DFT results

Within PBEsol, an Yb_Ti center in titanium oxide (TiO2) [P6222, #180] (1 of 9 replaced) is found to have a net magnetic moment of the simulation cell (spin only) of 2 μB and a largest local spin magnetic moment μ_spin of 0.943 μB.
Within r2SCAN+D3(BJ), Sn3Se5S [R3, #146] is found to have a computed Eg of 0.74 eV. Experimentally, Sn3Se5S (alloy, P-3m1) has an optical gap of 1.41 eV (300 K, piezoreflectance).
Within PBEsol, ordered Hf0.5Ti0.5Ge(010) [Amm2, #38] (7.6 Å thick film) is found to have a density of states within about 0.2 eV of the Fermi energy of 0.767 states/eV per atom.
AlB2-type ZrB2(11-20) (9.4 Å thick film) was studied in LDA, where its WF equals 4.17 eV. Measurements on ZrB2 (P6/mmm) find a work function of 3.67 eV (extrapolated to 0 K; increases linearly with temperature, thermionic emission).
lithium niobium oxide (LiNbO3) [P4mm, #99] was studied in PBE0@PBE, where its computed Eg equals 4.51 eV. In the lab, LiNbO3 (R3c) shows an optical gap of 3.78 eV (single crystal, indirect, non-reduced crystal, optical absorption).
Within PBE, δ-HfN(110) (14.5 Å thick film) is found to have a density of states within about 0.2 eV of the Fermi energy of 0.389 states/eV per atom.
Within LDA, a free-standing 2D crystal of rhombohedral MoS2 (3-layer-thick film) (remark: doubtful) is found to have an ionisation energy of 5.25 eV. In the lab, MoS2 (2H monolayer, P63/mmc) shows an ionisation energy of 6.02 eV (monolayer, UPS).
The (100) surface of WNb [Cmmm] (9.6 Å film) was studied in LDA, where its avg. NN distance rNN equals 2.678 Å, its slab thickness d between the centres of the outermost atoms equals 7.924 Å and its min. internuclear distance equals 2.611 Å.
Within PBE, copper zinc zirconium sulfide (Cu2ZnZrS4) [I-42m, #121] is found to have an average volume per atom of 20.4 Å³ per atom.
Within PBE, a neutral V_Hg center (site 3 of 3) in ordered Hg0.5Zn0.5S [P3m1, #156] (36-atom simulation cell) is found to have an average outward relaxation of the first-neighbor shell around the defect of -0.204 Å and a maximum host-atom displacement Δr_max of 0.265 Å.
A sheet of VHfS4 [P2/m] (2 layers) was studied in PBE+D3(BJ), where its WF equals 5.86 eV.
Within LDA, the (100) surface of HfTi [C2] (14.4 Å film) (remark: doubtful: it includes the strain energy of another functional's geometry) is found to have a surface energy per unit area of 2.46 J/m^2.
Within PBE, ScBN2(001) [C2/m, #12] (14.6 Å thick film) is found to have a WF of 4.30 eV.
A P_S center (next to 3 Sn) in zirconium tin sulfide (ZrSn3S8) [R-3m, #166] (1 of 16 replaced) was studied in SCAN, where its net magnetic moment of the simulation cell (spin only) equals 1 μB and its largest local spin magnetic moment μ_spin equals 0.256 μB.
Within LDA, FeB-type LaSi [Pnma, #62] is found to have an a-axis lattice constant of 8.304 Å, a unit cell dimension b of 3.929 Å, a unit-cell parameter c of 5.946 Å, a density ρ of 5.718 g cm⁻³, an avg. NN distance rNN of 2.781 Å and a min. internuclear distance of 2.470 Å. Experiment gives it a = 8.38, b = 3.99, c = 6.02 Å (diffraction, on the paper's own axes) and a density of 5.43 g/cm³ (X-ray).
A Cu_Cd center (next to 4 S) in HgCd2S2Se [P3m1, #156] (1 of 8 replaced) was studied in PBE (remark: doubtful: the moment doesn't fit the electron count, so bands are partly filled on this k-mesh), where its computed HOMO-LUMO energy gap ΔEHL equals 0.000 eV.
B27 FeB(001) (4.0 Å thick film) was studied in PBE, where its magnetic moment equals 1.00 Bohr magnetons per atom.
Within MACE-MPA-0 (machine-learned potential), a neutral V_O center (next to 2 Ge, 1 Mg and 1 Si) in ordered MgSi0.5Ge0.5O3 [Cm, #8] (30-atom cell, chemical potentials of the pure elements) is found to have a ΔEf of 4.45 eV.
Within LAK, hafnium zirconium tin selenide (Hf2ZrSnSe8) [P1, #1] (remark: doubtful: it includes the strain energy of another functional's geometry) is found to have a mixing enthalpy with respect to Pc HfZrSe4 and Pc HfSnSe4 of 2.840 meV atom⁻¹.
SnSiC2 [R3m] was studied in PBE, where its K0 equals 159 GPa.
ordered Sb2Se1.5Te1.5(010) [C2/m, #12] (6.2 Å thick film) was studied in LDA (remark: doubtful: it includes the strain energy of another functional's geometry), where its surface energy per unit area equals 0.71 J/m^2.
Within LDA, ordered Ga0.5Al0.5As(010) [Cm, #8] (6.0 Å thick film) is found to have an E_vac − E_CBM of 5.02 eV.
Within PET-OMAD-S (machine-learned potential), spinel MgAl2S4 is found to have a heat of formation of -1.23 eV/atom.
Within PBE, 3C-SiC [F-43m, #216] is found to have an a-axis lattice constant of 4.386 Å, a density ρ of 3.155 g cm⁻³, an avg. NN distance rNN of 1.899 Å and a minimum pair distance r_min (H atoms omitted) of 1.899 Å. In the lab, it shows a = 4.357 Å (3C polytype (zincblende), single crystal, X-ray diffraction) and a density of 3.21 g/cm³ (β (3C), 293 K).
Within rVV10, a sheet of MgSiTe3 [R3m] (3 layers) (remark: doubtful) is found to have a WF of 5.72 eV.
Within PBEsol, B3AlN4(11-20) [P3m1, #156] (4.0 Å thick film) is found to have an E_vac − E_CBM of 3.63 eV.
Within r2SCAN, the (010) facet of copper aluminum indium oxide (Cu3AlIn2O6) [C2/m, #12] (14.2 Å thick film) is found to have a computed Eg of 0.48 eV.
I substituting for Se (site 2 of 3) in Hf2ZrSe6 [P-3m1] (1 in 24) was studied in PBE+D3(BJ), where its energy of substitution equals 0.00 eV.
Within r2SCAN+rVV10, the (110) surface of PdNiSi2 [Pmm2] (11.4 Å film) (remark: doubtful) is found to have a WF of 4.87 eV.
As2S2Se [I41md] was studied in r2SCAN+D3(BJ), where its density ρ equals 3.380 g cm⁻³, its avg. NN distance rNN equals 2.307 Å, its a-axis lattice constant equals 6.285 Å, its unit-cell parameter c equals 14.57 Å and its mean separation ⟨d⟩ between selenium and its 2 closest neighbors equals 2.480 Å.
A Zn_Mn center in MnFeNi6 intermetallic [Fm-3m, #225] (1 of 4 replaced) was studied in PBEsol, where its density of states within about 0.4 eV of the Fermi energy equals 0.903 states/eV per atom, its spin polarisation near the Fermi level equals -25.71 %, its net magnetic moment of the simulation cell (spin only) equals 33.92 μB and its largest local spin magnetic moment μ_spin equals 3.086 μB.
A Mg_Sc center in ordered Sc0.5Al0.5N [P3m1, #156] (1 of 9 replaced) was studied in PBE, where its a-axis lattice constant equals 3.317 Å, its unit-cell parameter c equals 5.257 Å, its average distance from the impurity site to the 4 nearest atoms equals 2.067 Å and its per-atom volume change ΔV/V0 equals -0.482 %.